Measurements on unstrained GaAgSe2 (I-42d) find a volume of 24.26 Å³/atom (diffraction). According to PET-OMat-S (machine-learned potential), chalcopyrite GaAgSe₂ (space group No. 122) (-0.8% uniaxial strain along [100]) has a cell volume per atom of 25.8 Å³ per atom.

At the PET-MAD-S 1.6 (machine-learned potential) level, SnZrPb₂O₆ (space group No. 225) shows a cell volume per atom of 13.9 Å³ per atom.